DFT results

Compound	Space group	Functional	Volume [Å³ per atom]	observed
Mo4Ru3Al	No. 123	LDA	14.3	-
BaSr3Mg2Sb4	No. 8	vdW-DF	37.4	-
ScInN2	P-4m2	HSE06	14.9	-
RuIr7	Fm-3m	BEEF-vdW	14.5	-
SrZn2Al2	No. 123	r2SCAN	20.4	-
KAlO2	P63/mmc	r²SCAN+D3(BJ)-ATM	11.0	KAlO2 (Pbca): volume = 14.35 Å³/atom (diffraction)
Mg3HgTe4	No. 215	PBEsol	33.6	-
NbNi6Si	No. 187	PBEsol	11.2	-